DFT results

At the r2SCAN+rVV10 level, FeGeTe3 (space group Cc, No. 9) shows a formation energy per atom of 0.02 eV/atom.
According to DFT-r2SCAN, Ge (space group I-42d) has a formation energy per atom of 0.45 eV/atom.
According to DFT-r2SCAN, TaMgO3 (space group Pbcn, No. 60) (without spin polarization) has a formation energy per atom of -2.92 eV/atom.
At the DFT-r2SCAN level, ordered Sn0.25Ge0.5Si0.25 (space group P-3, No. 147) shows a formation energy per atom of 0.07 eV/atom.
According to DFT-r2SCAN, Zr3S (space group Cm) has a formation energy per atom of -0.81 eV/atom.
According to DFT-r2SCAN, GdZn3O4 (space group P3) has a formation energy per atom of -2.10 eV/atom.
At the r2SCAN+rVV10 level, ZnAl2GeSe6 (space group P-4) shows a formation energy per atom of -0.76 eV/atom.
At the r2SCAN+rVV10 level, Zn3RhAs3 (space group R-3, No. 148) shows a formation energy per atom of -0.02 eV/atom.
At the r2SCAN+rVV10 level, TaZn2Y2N5 (space group P2_1/m, No. 11) shows a formation energy per atom of -1.24 eV/atom.
According to r2SCAN+rVV10, CrSiTeO7 (space group P1) has a formation energy per atom of -1.95 eV/atom.
According to r2SCAN+rVV10, CdSe (space group P4_2/mnm, No. 136) has a formation energy per atom of -0.68 eV/atom. Experiment gives CdSe (P63mc) a formation enthalpy of -0.75 eV/atom (298 K, thermochemical tables).
According to r2SCAN+rVV10, AlMn3MoAs4 (space group P4/m, No. 83) has a formation energy per atom of -0.30 eV/atom.